First-principles data

SevenNet-0 (machine-learned potential) gives Al1 B4 N5 [No. 160] a C44 of 134.6 GPa, a Hill-averaged Poisson ratio of 0.277, a H_V (empirical estimate) of 27.84 GPa, a longitudinal wave speed c_L in a polycrystal of 13.23 km/s, a transverse sound velocity v_t of the polycrystalline aggregate of 7.348 km/s and a Debye temperature from elastic constants of 1285 K.

r2SCAN predicts that Co2InFeO5 [P63/mmc] has a magnetization M of 0.00 μB/atom.

PBE predicts that Au1 In2 Sn1 [No. 164] has an average volume per atom of 26.7 Å³ per atom.

r2SCAN gives antifluorite dimagnesium germanide [No. 225] a crystallographic density D_x of 3.120 g/cm3, a mean nearest-neighbour (NN) spacing of 2.757 Å, a unit cell dimension a of 6.367 Å and an average nearest-neighbor distance at the 8-coordinate Ge site of 2.757 Å. As measured, it has a density of 3.09 g/cm³ (cubic) and a = 6.38 Å (antifluorite, 298 K).

PBE predicts that La1 Lu1 O6 Y2 [No. 6] has a calculated bandgap of 3.96 eV.

PBE+D3(BJ) gives InGaSe2 [P-6m2] a heat of formation of -0.50 eV per atom.

PBE gives an ultrathin sheet of Mo1 Re1 Te4 a DOS near E_F (about ±0.2 eV) of 0.359 states/eV per atom.

PET-OMat-S (machine-learned potential) gives silicon(IV) selenide [No. 122] (remark: doubtful: it includes the strain energy of another functional's geometry) a ΔE relative to Ibam of 12.27 meV/atom.

WC predicts that roaldite (tetrairon mononitride) has a DOS near E_F (about ±0.2 eV) of 1.319 states/eV per atom, a spin polarisation near the Fermi level of -34.41 % and a maximum atom-resolved spin moment of 2.869 μ_B. Experiment gives Fe4N (Pm-3m) an ordered moment of 2 μB (for Fe, face-centre site).

HSE06@PBE predicts that ordered WS0.5Se1.5 [No. 10] (+1% biaxial strain in the (001) plane) has a calculated smallest valence-to-conduction band gap at the same k-point of 1.668 eV.

PBE+D3(BJ) gives Bi3Te2O [P-3m1] a DOS near E_F (about ±0.4 eV) of 0.326 states/eV per atom.

SevenNet-l3i5 (machine-learned potential) gives ordered SnCd0.5Zn0.5O2 [No. 123] a lowest zone-centre optic mode frequency (negative when imaginary) of -311.1 1/cm.

PBE gives rhenium(VI) oxide [No. 182] an average volume per atom of 11.5 Å³ per atom. In the lab, ReO3 (Pm-3m) shows a volume of 13.02 Å³/atom (diffraction).

LDA predicts that Ge7Si [P3m1] (-2.25% uniaxial strain along [11-20]) has an average volume per atom of 21.2 Å³ per atom.

PBE gives Ba3 Se6 W1 [No. 225] a heat of formation of -1.07 eV per atom.

PBEsol predicts that B1 N3 Sc2 [No. 156] has an average volume per atom of 11.6 Å³ per atom.

PBEsol gives chalcopyrite MgSiP2 [I-42d] an average volume per atom of 20.7 Å³ per atom. As measured, it has a volume of 20.65 Å³/atom (diffraction).

PBE predicts that CrMoO6 [P4/mmm] has a heat of formation of -1.53 eV per atom.

PBEsol predicts that VNbO4 [Pmma] (spins ferromagnetic) has a maximum atom-resolved spin moment of 1.150 μ_B.

LDA gives ordered ZnS0.5Se0.5 [No. 115] (remark: doubtful: it includes the strain energy of another functional's geometry) a heat of formation of -0.77 eV per atom.

PBEsol gives MgCoNi2C [P4/mmm] a C33 of 435.0 GPa and a C44 of 82.33 GPa.

PET-OMat-S (machine-learned potential) predicts that ordered MoSi0.5Ge1.5 [No. 38] has a bulk modulus K of 163 GPa.

r2SCAN gives WMoSe6 [P21] a calculated bandgap of 0.00 eV.

PET-OMat-S (machine-learned potential) gives In2AlNSb2 [P3m1] (at 2 GPa) an average volume per atom of 25.7 Å³ per atom.